First-principles data

[BLYP] zincospiroffite (Zn2Te3O8) (remark: it relaxed far from the starting structure; of the electrons alone, at long wavelengths): RI = 1.94, birefringence = 0.335
[B3LYP] RbBa2P5O15 in No. 7, r²SCAN-relaxed geometry: calculated band gap = 7.42 eV
[HSE06+D3] CaSi2B2O8 in Pnma: formation enthalpy = -2.94 eV/atom
[HSE06+D3] Mn3O4 in No. 141 (remark: D3 may have made this false): bulk modulus B_0 = 151 GPa; vs measured: bulk modulus 137.4 GPa
[r2SCAN+D3] 6H-Ba3ZnSb2O9: lattice parameter a = 5.841 angstrom, c-axis length = 14.441 angstrom; vs measured: a = 5.854, c = 14.45 Å (diffraction)
[PBE] CeCoIn5 in No. 123: local spin moment on Ce = 0.74 μB, local spin moment on Co = 0.02 μB
[r2SCAN] CeCu2Si2 in No. 139 (remark: in its own antiferromagnetic order): net magnetization = 0.00 μ_B/atom
[r2SCAN] K2Mo2O7 in No. 2: lattice parameter a = 6.979 angstrom, lattice constant b = 7.244 angstrom, c-axis length = 7.560 angstrom, unit-cell parameter α = 82.08 degrees, lattice angle β = 68.34 degrees, unit cell angle ∠(a, b) = 85.66 degrees